In6Te3SeS2 in P1 by r2SCAN+D3(BJ) => cell volume per atom 29.3 Å^3/atom
rhombohedral CaMgTl₂Br₆ in R3̄ by r2SCAN => hole conductivity effective mass (directional harmonic mean) 2.638 mₑ, arithmetic mean of the Voigt and Reuss shear moduli 5.38 GPa, VRH Young's modulus 15.03 GPa, second-order elastic constant C11 38.78 GPa, second-order elastic constant C12 25.51 GPa, second-order elastic constant C13 16.14 GPa
cubic Cs₂SrMnBr₆ in Fm3̄m by MACE-MPA-0 (machine-learned potential) => cell volume per atom 37.6 Å^3/atom
tetragonal CaCdSi in P4/nmm by PET-OMat-S (machine-learned potential) => cell volume per atom 23.6 Å^3/atom
rhombohedral InSbO₃ in R3m, at 1.5 GPa by PBEsol => minimum optical phonon frequency ω_min at the Γ point (imaginary modes negative) 120.0 cm-1, orientationally averaged electronic relative permittivity ε_r,∞ 4.604, polarization-averaged long-wavelength refractive index 2.146, optical birefringence (extraordinary minus ordinary) -0.083
tetragonal cadmium thioaluminate in P4̄2m by HSE06 => theoretical minimum direct band gap 3.607 eV; vs lab value: CdAl2S4 (tetragonal, I-4): band gap 4.2 eV (approximate)
monoclinic InAl₂GaAsBi₃ in Pm by PET-MAD-S 1.6 (machine-learned potential) => minimum optical phonon frequency ω_min at the Γ point (imaginary modes negative) 27.84 cm-1
orthorhombic Hf₂WTiSi₄ in Pmm2 by PBEsol => density of states N(E) averaged over approximately E_F ± 0.2 eV 0.552 states/eV per atom, arithmetic mean of the Voigt and Reuss shear moduli 69.81 GPa, VRH Young's modulus 182.0 GPa, Poisson's ratio (Hill) 0.304, longitudinal sound velocity v_l (polycrystalline) 5.216 km/s, shear sound speed (polycrystalline) 2.769 km/s
SnSi5 in I-4m2, on the lattice of GeSi5 by GW (G0W0@HSE06) => theoretical bandgap 0.75 eV
tetragonal Rb₂MgSnSe₄ in I4̄ by rMGGAC (remark: doubtful: the run may have ended in a false, metastable or unconverged electronic or spin state) => hole conductivity effective mass (directional harmonic mean) 0.968 mₑ
tetragonal YCuOSe in P4/nmm, at 2.5 GPa by N12 => static dielectric constant 18.0
triclinic Cd₂HgS₂Se in P1 by LDA => average electron effective mass 0.35 mₑ
trigonal Ge₂As₂Te₅ in P3̄m1, -1.5% uniaxial deformation along [112̄0] by CAM-B3LYP => theoretical bandgap 2.32 eV
orthorhombic Fe₆Al₃VSi₂ in Cmmm, -0.8% uniaxial deformation along [001] by PBEsol => minimum optical phonon frequency ω_min at the Γ point (imaginary modes negative) 185.0 cm-1
tetragonal BeZnGe₂As₄ in I4̄ by PBEsol+D3(BJ) => cell volume per atom 20.4 Å^3/atom
FrCs2I3Cl6 in C2/m by r2SCAN+D4 (remark: doubtful: it includes the strain energy of another functional's geometry) => heat of formation -1.44 eV per atom
rhombohedral In₃ScO₆ in R3̄ by MACE-MPA-0 (machine-learned potential) (remark: without LO-TO splitting) => highest phonon wavenumber at q = 0 (without LO–TO splitting) 613 cm-1
trigonal hafnium ditelluride in P3̄m1 by PBEsol => Θ_D (elastic) 173.4 K
rhombohedral TiNbCuAl₃ in R3m by PET-OMAD-S (machine-learned potential) => arithmetic mean of the Voigt and Reuss shear moduli 92.55 GPa, VRH Young's modulus 224.2 GPa, second-order elastic constant C11 250.6 GPa, second-order elastic constant C12 59.04 GPa, second-order elastic constant C13 69.43 GPa, second-order elastic constant C33 267.9 GPa
monoclinic CuBi₂MnO₆ in C2/m by optB88-vdW (remark: not the ground state) => magnetic moment per atom 0.32 μB/atom
orthorhombic ScFeO₃ in Amm2 by r2SCAN+SOC (remark: not the ground state) => maximum site-projected spin moment 4.086 μ_B, max. abs. orbital moment on a single atom 0.013 μ_B; vs lab value: ScFeO3 (R3c): ordered moment 3.71 μB (for Fe, 5 K, neutron powder diffraction)
tetragonal Fe₃CoMn₂ in P4/mmm by MACE-MPA-0 (machine-learned potential) => second-order elastic constant C44 124.6 GPa, Poisson's ratio (Hill) 0.246, longitudinal sound velocity v_l (polycrystalline) 5.010 km/s, shear sound speed (polycrystalline) 2.907 km/s, Θ_D (elastic) 430.3 K
tetragonal AlLaPt in P4/nmm by r2SCAN+SOC => density of states N(E) averaged over approximately E_F ± 0.2 eV 0.572 states/eV per atom
monoclinic dicobalt boride in C2/m by LDA => magnetic moment per atom 0.54 μB/atom; vs lab value: Co2B (I4/mcm): saturation moment per atom 0.5222 μB (single crystal, easy-axis spontaneous magnetization from Arrott-Belov plots)